With SevenNet-0 (machine-learned potential), we obtain for Hf3Al3C5 in P63/mmc, No. 194 (under an applied pressure of 6 GPa) a volume per atom of 12 Å³ per atom. Calculations on YNbO4 in P2/c (started as P2/c) with MACE-MPA-0 (machine-learned potential) yield a volume per atom of 13 Å³ per atom. Experimentally, YNbO4 (C2/c) has a volume of 12.36 Å³/atom (diffraction). Calculations on HfSnO4 in R-3m, No. 166 (under an applied pressure of 10 GPa) with SevenNet-l3i5 (machine-learned potential) yield a volume per atom of 11 Å³ per atom. With rigid-ion Morse (force field), we obtain for Sc2GeSiO7 in Cm (at 8 GPa) a volume per atom of 12 Å³ per atom.